Simulation summary

| formula | symmetry | case | functional | remark | result | expt. |
|---|---|---|---|---|---|---|
| polar orthorhombic Hf0.5Zr0.5O2 (Pca2₁) with N on 3.12% of anion sites, charge-compensated by vacancies on 1.56% of O sites | - | zero stress, one Hf16Zr16O61N2 special quasirandom structure (SQS) | GGA-PBEsol | not checked against measurements | ⟨ε_∞⟩ 5.41 | - |
| Mo self-diffusion along the Σ9 (221)[1-10] symmetric tilt grain boundary in bcc Mo | - | - | RPBE | the same calculation in r2SCAN missed its lab check | E_f(V_Mo) 0.44 eV; energy required to form a Mo self-interstitial 0.56 eV | - |
| amorphous InGaZnO_x (In/Ga/Zn molar ratio 3/1/2) | - | In atom (bonded to 5 O; 2.60 Å from the defect) at interstitial H (charge +1; as a hydroxyl; nearest metals Zn at 2.2 Å, Ga at 2.5 Å, In at 2.6 Å, In at 2.9 Å and In at 2.9 Å) | r²SCAN | such values missed their lab check, which had only other elements; a learned potential made the glass; the sign means little, as η is near 1 | ¹¹⁵In quadrupolar coupling constant C_Q -169 MHz; electric-field-gradient (EFG) asymmetry η 0.99 | - |
| CH3C(O)2CHC(CH)O on the (10-15) surface of ruthenium | - | - | rev-vdW-DF2 | this method missed its lab check | E_f [CH4(g)/H2O(g)/H2(g) reference] 4.04 eV | - |
| HfCp(NMe2)3 adsorbed on bare β-Ga2O3(010) | - | molecular adsorption, coverage 0.73 nm⁻² | r2SCAN+rVV10 | not checked against measurements; partly dissociated, with a bond stretched by over 18%; the surface is metastable, as it has a lower form; a bond of the surface opens | E_ads (negative for stable adsorption) -4.16 eV | - |
| amorphous HfO2 with 6.7 OH/nm² | - | reaction O-H* + Hf(NMe2)4 → O-Hf(NMe2)3* + HNMe2 (Hf(NMe2)4 = tetrakis(dimethylamido)hafnium) at a full inhibitor layer of chlorotrimethylsilane (bound by SiMe3Cl + H* → SiC3H9* + HCl; 2.5 per nm²), 1.19 nm² supercell | ωB97M-V//r2SCAN+rVV10 | not checked against measurements; a surface atom is drawn up, over an unknown barrier; from a constrained structure, not a true saddle; one patch of a glass that a learned potential made; the true top may be higher | ΔE‡ relative to the separated reactants 0.59 eV; surface reaction barrier starting from the adsorbed state 1.65 eV; ΔE_TS, inhibited minus uninhibited surface, each at its best site 2.72 eV | - |
| amorphous Si3N4 surface with 4.3 NH2 nm⁻² and 4.3 NH nm⁻² | - | (cyclopentadienyl)tris(dimethylamido)hafnium adsorbed on a full inhibitor layer of pivalic acid (bound by tBuCOOH + NH2* → C5H9O2* + NH3; 3.4 per nm²), less one molecule per cell,, 1.16 nm² supercell | ωB97M-V//r2SCAN+rVV10 | not checked against measurements; one patch of a glass that a learned potential made; the slab has a lower form | molecular ΔE_ads (negative for binding) -0.92 eV | - |
| gas-phase reaction SiMe3(OEt) → SiMe3(OH) + C2H4 | - | - | ωB97M-V//PBE0-D3(BJ) | not checked against measurements | Δ‡H at 298 K (one step) 267.0 kJ/mol; one-step activation free energy at 298 K and 1 bar 266 kJ/mol; one-step activation free energy at 500 K and 1 bar 264 kJ/mol; one-step activation free energy at 700 K and 1 bar 262 kJ/mol | - |
| [Ag(C3H4N2)(H2O)3]⁺(aq) ⇌ [Ag(C3H4N2)(OH)](aq) + 2 H2O + H⁺(aq) | - | ligand, in any protonation state: pyrazole | DLPNO-CCSD(T)/CBS//B3LYP-D4 plus ωB97M-V/SMD solvation with no outer waters and a literature proton hydration energy | the same calculation in ωB97M-V/SMD missed its lab check; the method's mean absolute error on like measurements is 4.4 log units | acid ionization constant (pK_a) at 25 °C 6.7 | - |
| SiMe2(NMe2)2 adsorbed on amorphous SiO2 with 4.1 OH per nm² | - | molecular adsorption, coverage 0.69 nm⁻² | r2SCAN+rVV10 | one small patch, and a learned potential made the glass; the surface is metastable, as it has a lower form | shortest donor-H-to-acceptor distance in O-H···N hydrogen bonds from the surface 1.59 Å; largest-magnitude change in Si-N bond length on adsorption (signed) 0.045 Å; largest-magnitude change in C-N bond length on adsorption (signed) 0.029 Å; largest-magnitude change in Si-C bond length on adsorption (signed) -0.013 Å | - |
| nickel monosilicide (NiSi) | No. 62 | MnP-type structure | GGA-PBEsol | - | volume per atom 11.8 Å³/atom | volume = 12.15 Å³/atom (diffraction) |
| TS2 for Sn–O cleavage in Sn(OH)3-OSn(OH)3 (SnO2 cluster model) by Cl⁻ in water | - | 3 further explicit waters, etchant at 1 mol/L, a path on which the metal first binds the new group; at this point: Sn-O breaks | ωB97M-V/SMD//B3LYP-D4 | - | Wiberg bond index (WBI) for the Sn-O bond to the departing group 0.04; IAO partial charge of the central Sn 1.85 e; charge of the departing O atom in the intrinsic atomic orbital basis -0.91 e | - |
| polar orthorhombic (Pca21) HfO2 with Al on 6.25% of the cation sites and compensating vacancies on 1.56% of the O sites | - | (001) film at 0% biaxial strain, one quasi-random Hf30Al2O63 cell | r²SCAN | not checked against measurements | lattice constant a 5.244 Å; lattice parameter b 5.010 Å; cell parameter c 5.047 Å | - |
| indium gallium zinc oxide (ZnInGaO4) | No. 160 | antimony replacing gallium, modeled as ordered, net charge +2 per defect, ignoring phonon scattering by free carriers, mean over all directions | r2SCAN + T-matrix and Boltzmann transport | this method missed its lab check on dopants that give free carriers; the defect's scattering is probably a little low; the real, disordered material conducts heat much less well | lattice thermal conductivity κ_L (300 K, 1e17 defects/cm³) 24.8 W m⁻¹ K⁻¹; phononic thermal conductivity at 300 K with 1 × 10¹⁸ defects per cubic centimeter 24.7 W m⁻¹ K⁻¹; κ_lat(300 K) at a defect concentration of 1×10¹⁹ cm⁻³ 24.4 W m⁻¹ K⁻¹; κ_latt(300 K) at a defect concentration of 1×10²⁰ cm⁻³ 21.8 W m⁻¹ K⁻¹; lattice part of the thermal conductivity at 300 K with 1 × 10²¹ defects per cm³ 14.1 W m⁻¹ K⁻¹ | - |
| two-atom system of uncharged N and Na in free space | - | lowest-lying state found, measured from the free-atom dissociation limit | scalar-relativistic Hartree-Fock | not checked against measurements | interatomic potential energy U(r) at r = 0.7 Å 75.29 eV; interatomic potential energy U(r) at r = 0.8 Å 48.04 eV; interatomic potential energy U(r) at r = 0.9 Å 32.28 eV; interatomic potential energy U(r) at r = 1 Å 22.78 eV; interatomic potential energy U(r) at r = 1.1 Å 16.58 eV; interatomic potential energy U(r) at r = 1.2 Å 12.27 eV | - |
| dissociative (e,2e) reaction of gas-phase C2F3Cl leading to neutral CF2CCl and the F⁺ ion | - | parent molecule: chlorotrifluoroethylene | r2SCAN-D4//ωB97X-D3(BJ) | - | thermochemical threshold at 0 K 22.43 eV | - |
| the gas-phase reaction InH2(iPr) → InH3 + propene | - | - | transition-state theory on r2SCAN-D4//PBE0-D3(BJ) | not checked against measurements | log10 of the high-pressure-limit unimolecular rate constant k∞ in s⁻¹ at 200 °C -1.5; log10 of the high-pressure-limit unimolecular rate constant k∞ in s⁻¹ at 300 °C 1.0; log10 of the high-pressure-limit unimolecular rate constant k∞ in s⁻¹ at 400 °C 2.8 | - |
| organosilicate glass (SiCOH) with one methyl group to each Si (modelled as Si22C22O33H66) | - | reaction Si-O + H2 → Si-H + H-O of one molecule with one Si-O bond, at one 1.64 Å bond picked for a low transition state, with the attacked Si bonded to 2 O and 2 C, and the leaving O to 2 Si at an angle of 137° to the bond, in the product | r2SCAN+rVV10 | the glass is a bond-switching model | Bader atomic charge Q of the attacked silicon centre 2.88 e; leaving O Bader charge -1.48 e; atoms-in-molecules (AIM) net charge of the molecule's attacking hydrogen -0.66 e; Bader charge q(H) of the transferred atom 0.65 e | - |
| H_i defect in amorphous In-Ga-Zn oxide, cation ratio In:Ga:Zn = 1:4:1 | - | S1 (174-atom structural model) | HSE06 (relaxed in HSE06) + transition-state theory with r2SCAN prefactors | a learned potential made the glass; the activation energy is too high, to judge by measurements | log10 of the effective defect diffusivity in cm²/s at 100 °C, Fermi level at the conduction band minimum, including trapping at charge -1 -17.4; log10 of the effective defect diffusivity in cm²/s at 200 °C, Fermi level at the conduction band minimum, including trapping at charge -1 -14.1; log10 of the effective defect diffusivity in cm²/s at 300 °C, Fermi level at the conduction band minimum, including trapping at charge -1 -11.9; log10 of the effective defect diffusivity in cm²/s at 400 °C, Fermi level at the conduction band minimum, including trapping at charge -1 -10.5 | - |
| glassy Si4O5N2 | - | one Cl2 molecule, at one supercell's bottleneck, ringed by 8 Si, 2 N and 6 O atoms and centred 1.82 Å from the nearest atom of the empty host, with a closest Cl–O contact of 2.64 Å | r2SCAN+rVV10 | not checked against measurements; a learned potential made the glass; for the intact gas, which may also react with the glass | permeation energy barrier ΔE_perm (top of the easiest pathway through the glass, with the free gas as zero) 1.90 eV; migration barrier from the lowest-energy site to the highest saddle point on the most favorable path through the glass 1.88 eV; ZPE correction to the activation energy of permeation 0.04 eV | - |
| P21/c-phase HfO2 with 6.25% of cation sites La, 3.12% of cation sites Si and 1.56% of O sites vacant to compensate charge | - | zero stress, one Hf29La2SiO63 special quasirandom structure (SQS) | r2SCAN+rVV10 | - | mass density ρ 9.594 g/cc; effective frequency of the polar phonons 327 cm^-1 | - |
| aluminum arsenide (AlAs) | - | oxygen replacing arsenic, optimal growth conditions for doping, O at -5.51 eV and As at -1.25 eV on a chemical-potential scale where the pure elements are 0 | r2SCAN with HSE06 band edges | not checked against measurements | formation energy in the +1 charge state with the Fermi level at the valence band maximum 1.80 eV; formation energy in the -1 charge state with the Fermi level at the valence band maximum 4.65 eV | - |
| amorphous gallium-zinc oxide (1:1 Ga:Zn) | - | O atom (bonded to 2 Ga and 1 Zn; 3.73 Å from the defect) at an O vacancy holding one H (charge -1; as H on metal; the missing O was bonded to 2 Ga and 1 Zn; nearest metals Ga at 1.9 Å, Zn at 1.9 Å, Ga at 2.4 Å, Zn at 3.2 Å and Ga at 3.3 Å) | HSE06 on r2SCAN geometries | such values missed their lab check; a learned potential made the glass; metals trap two of the electrons, and in HSE06 such forms are almost never as stable as charge +1 | C_Q (e²qQ/h) of ¹⁷O 5.93 MHz | - |
| second intermediate in the aqueous oxidation of the Ge-Si bond of GeH(GeH3)2-SiH3 (a cluster model of SiGe) by HO2⁻ | - | 3 further explicit waters, etchant at 1 mol/L, multistep oxidation; at this point: with the bond broken and nothing in its place | ωB97M-V/SMD//B3LYP-D4 | - | IAO partial charge of the central Ge -0.41 e; charge of the departing Si atom in the intrinsic atomic orbital basis 1.00 e | - |
| polar o-phase (Pca21) ZrO2 (101) film with 6 layers of metal ions and vacuum on both sides | - | P ∥ c, 3 H2O(ads) per face and 1 H⁺ transferred (+ face → − face) per 37 Å² cell | HSE06 on r2SCAN+rVV10 geometries | not checked against measurements; sensitive to the arrangement of H | vacuum level (VL) offset of the +P face with respect to the −P face 1.38 eV; ionisation energy minus that of the adsorbate-free film (taken from the bulk valence band edge, mean of both sides) -0.44 eV | - |
| gaseous AsH2(OEt)⁻ | - | doublet, anion of: ethoxyarsine | ωB97X-D3(BJ) | the ion is at best metastable | center–ligand internuclear distance R(As–H) 1.526 Å; distance between As and O 2.257 Å; H-As-H bond angle 93 degrees; θ(H–As–O) 85 degrees | - |
| gallium nitride (GaN) | - | complex formed by calcium replacing gallium and a missing nitrogen atom, μ_tot(q = +2) = 0 μB, μ_tot(q = +1) = 1 μB | r²SCAN | this method missed its lab check | charge-state transition level (1+/2+) referenced to the VBM 0.32 eV; charge-state transition level (1+/2+) under the CBM 2.04 eV | - |
| ScAl | Pm-3m | H trapped at a vacancy of Sc, H next to 2 Al and 3 Sc | r²SCAN | - | smallest ħω of the three localized H modes in a rigid host lattice 76 meV; ħω_2 of H in the frozen host (ω_1 ≤ ω_2 ≤ ω_3) 117 meV; highest H vibrational frequency ħω in the rigid-lattice approximation 133 meV | - |
| rutile TiO2 with 1 Si for Ti in 8 formula units | - | (110) film clamped to the lattice of RuO2, space group P1 | DFT-LDA | not checked against measurements; for one orientation of the dopants | strain energy with respect to the stress-free structure 126.7 meV per formula unit; mean in-plane stress (positive for tension) 11.2 GPa; imposed in-plane lattice strain via the basal cell edge (+ = tensile) -1.69 %; film in-plane strain set through cell parameter c (positive in tension) 6.31 % | - |
| capture of a free electron by vapor-phase AlCl2(NCO) with dissociation to AlCl2⁻ + NCO | - | - | PBE0-D3(BJ)//ωB97X-D3(BJ) | not checked against measurements | thermochemical threshold at 0 K 2.80 eV | - |
| amorphous InGaZnO_x (In/Ga/Zn molar ratio 4/2/3) | - | Zn atom (with a share of the trapped electrons; neighbours O at 1.93, 1.95 and 2.08 Å; nearest metal Ga at 2.53 Å; 1.68 Å from the defect) at an O vacancy (charge 0; the missing O was bonded to 1 In, 1 Ga and 1 Zn; nearest metals Ga at 1.6 Å, Zn at 1.7 Å, In at 2.3 Å, In at 3.0 Å and Zn at 3.1 Å) | HSE06 ΔSCF on r2SCAN geometries | not checked against measurements; a learned potential made the glass | ΔBE(Zn 2p) relative to the Zn mean in the defect-free film -0.20 eV | - |
| Ga-substituted polar orthorhombic Hf0.5Zr0.5O2 with Ga on 6.25% of cation sites and 1.56% of the O sites vacant to compensate it | - | uniform switching through the tetragonal structure, (111) film, ε_biax = +1%, one quasirandom Hf15Zr15Ga2O63 cell | r²SCAN | not checked against measurements; the tetragonal structure is distorted | ferroelectric switching energy barrier 39.0 meV per formula unit; energy offset of the reversed-polarization state from the starting state, without dopant migration 33.1 meV per formula unit; half the switched polarization along c 40.0 μC/cm² | - |